Calculated properties

| Compound | Symmetry | Theory | Remark | Pressure derivative of the highest mode frequency [cm-1/GPa] | Grüneisen parameter of the highest-frequency mode | min. Grüneisen γ (modes ≥ 50 cm-1) | Bulk modulus [GPa] | experiment |
|---|---|---|---|---|---|---|---|---|
| rock-salt barium selenide | Fm-3m | r2SCAN+rVV10 | - | 5.8 | 2.10 | 2.1 | 41 | bulk modulus = 36 GPa (NaCl type, mean cation polyhedral modulus, equals crystal's by symmetry) |
| Sn3Te4 | R-3m | r2SCAN+rVV10 | - | 2.7 | 0.50 | 0.4 | 33 | - |
| half-Heusler TaFeSb | - | r2SCAN | - | 2.6 | 1.80 | 1.8 | 190 | - |
| Sn7Te10 | R-3m | r2SCAN+rVV10 | - | 0.9 | 0.20 | -0.1 | 31 | - |
| Al2SbAs | P-4m2 | r2SCAN+rVV10 | - | 5.3 | 0.95 | -1.6 | 66 | - |
| Sr2ScSbO6 | P21/c | r2SCAN | - | 6.7 | 1.37 | 0.46 | 159 | - |
| bismuth indate | Pnma | r2SCAN | - | 6.6 | 1.74 | -0.14 | 148 | - |
| silver(II) triflate | P-1 | r2SCAN+rVV10 | - | 2.5 | 0.03 | -0.02 | 17 | - |
| LaP3O9 | C2221 | r2SCAN | - | 6.4 | 0.34 | -0.2 | 68 | - |
| BaFe2Al9 | P6/mmm | r2SCAN | - | 8.3 | 1.43 | 1.0 | 79 | bulk modulus = 75 GPa (295 K, synchrotron powder XRD to 7 GPa) |
| manganese | P4132 | r2SCAN | In frozen waves, with the same functional and other k-points, the mode nearest to the one at 271 cm⁻¹ lies at 258, so that frequency is doubtful | 4.7 | 1.17 | 0.9 | 68 | Mn (I-43m): bulk modulus = 118 GPa (293 K) |
| SnPO3F | P21/c | r2SCAN+rVV10 | - | 5.1 | 0.10 | -0.2 | 23 | - |